DFT results

r²SCAN run on UIr3 in Pm-3m finished: average volume per atom = 16.3 Å3/atom [lab value: volume 16.45 Å³/atom (diffraction)]
PBEsol run on ordered IrSnSe0.5S0.5 in Pc, biaxial ε_∥ = -1.2%, (010) plane finished: electron effective mass = 2.16 m₀
PBEsol run on InPS3Se in P1 finished: theoretical lowest direct bandgap = 2.097 eV
r²SCAN run on GaMnCu2 in Fm-3m finished: formation energy from the elements = -0.15 eV atom⁻¹
MACE-MPA-0 (machine-learned potential) run on Ni4Zr3Sb2As2 in I-42m finished: compression modulus = 121 GPa
rSCAN run on Hf2N in I41/amd, at the lattice parameters of Ti2N finished: electronic density of states near the Fermi level (within about 0.2 eV) = 0.353 states/eV per atom
MACE-MPA-0 (machine-learned potential) run on ordered Zn0.5Cd0.5SiAs2 in I-4 finished: average volume per atom = 23.6 Å3/atom
r²SCAN run on Sn4CuNi2 in R-3m finished: electronic density of states near the Fermi level (within about 0.2 eV) = 0.327 states/eV per atom
LDA run on ordered HgSnSe0.5Te1.5 in C2/m finished: electronic density of states near the Fermi level (within about 0.2 eV) = 0.374 states/eV per atom
HSE06 run on WLi4O5 in I4 finished: formation energy from the elements = -2.21 eV atom⁻¹
RS-DDH run on CrRb3O8 in I-42m finished: net magnetic moment μ = 0.08 Bohr magnetons per atom
HSE06 run on ZrSiS4 in I41/amd, 1 GPa finished: relative volume change = -1.146 %
r2SCAN+rVV10 run on Al2B2N3P in R3m finished: electronic density of states near the Fermi level (within about 0.2 eV) = 0.061 states/eV per atom
PBEsol run on CuFeO2 in C2/m, +2.4% biaxial strain in the (001) plane, other dimensions held finished: mean NN distance = 1.871 Å, shortest O nearest-neighbour distance = 1.825 Å, longest O–neighbour distance in the first coordination sphere = 2.084 Å
LDA run on WReS2Se2 in Pm (remark: doubtful: it includes the strain energy of another functional's geometry) finished: formation energy from the elements = -0.61 eV atom⁻¹
PBEsol run on Sc4AlC2Pb in P-6m2 finished: stiffness matrix element C33 = 184.3 GPa, stiffness matrix element C44 = 52.10 GPa, Poisson's ratio ν_H in the Hill approximation = 0.227, longitudinal wave speed c_L in a polycrystal = 5.887 km/s, isotropic aggregate V_S = 3.498 km/s, θ_D^el = 441.9 K
PET-MAD-S 1.6 (machine-learned potential) run on In5BN5P in Cm (remark: without LO-TO splitting) finished: top zone-centre optical mode = 1112 1/cm
PET-MAD-S 1.6 (machine-learned potential) run on CoTa2 in I4/mcm, biaxial ε_∥ = +2%, (110) plane finished: ΔE vs. the undeformed cell = 11.24 meV/atom, average in-plane normal stress (+ tensile, − compressive) = 5.713 GPa
r²SCAN run on Ti6In2O in Fm-3m finished: formation energy from the elements = -0.83 eV atom⁻¹
EAM (force field) run on Ni2PtCo3 in P2/m finished: G_VRH = 62.97 GPa, E_VRH = 169.7 GPa, Poisson's ratio ν_H in the Hill approximation = 0.348, longitudinal wave speed c_L in a polycrystal = 4.786 km/s, isotropic aggregate V_S = 2.312 km/s, θ_D^el = 342.8 K
LDA run on NiBaSe3 in P63/mmc (remark: doubtful: it includes the strain energy of another functional's geometry) finished: formation energy from the elements = -0.95 eV atom⁻¹
OFR2 run on Y3C in R-3m, at 0.5 GPa finished: average volume per atom = 24.8 Å3/atom
r²SCAN run on Al2NiRu4W in R-3m, biaxial ε_∥ = +2.4%, (10-10) plane finished: a = 4.221 Å, lattice parameter c = 21.12 Å, mass density = 10.50 g/cm^3, mean NN distance = 2.560 Å, shortest Ru nearest-neighbour distance = 2.545 Å, longest Ru–neighbour distance in the first coordination sphere = 3.042 Å
HISS run on ZnGdSi in P-6m2 finished: theoretical electronic band gap = 0.00 eV
PBEsol run on TiOF2 in P4/mmm (remark: doubtful: two programs disagree under PBEsol) finished: stiffness matrix element C33 = 520.7 GPa
PBEsol run on SrZnO2 in Cmcm finished: average volume per atom = 13.6 Å3/atom [lab value: SrZnO2 (Pnma): volume 13.90 Å³/atom (diffraction)]
r2SCAN+D3(BJ) run on C4HN5 in P21/c, +1.5% strain applied along the [100] axis finished: longest H–neighbour distance in the first coordination sphere = 1.023 Å
r2SCAN+rVV10 run on Pb2SnFeO6 in R3 finished: theoretical electronic band gap = 0.00 eV
PBEsol run on MgCl2, two-dimensional (2D) nanosheet finished: VBM depth below vacuum = 8.21 eV
LDA run on TiTe2 in Pa-3 finished: theoretical electronic band gap = 0.00 eV [lab value: TiTe2 (P-3m1): band gap 0 eV (metallic, no gap)]
SCAN+rVV10 run on Ga2Pt5Sc in I4/mmm finished: theoretical electronic band gap = 0.00 eV
PBEsol run on PbSr2Sb2 in Cmc21 finished: theoretical electronic band gap = 0.28 eV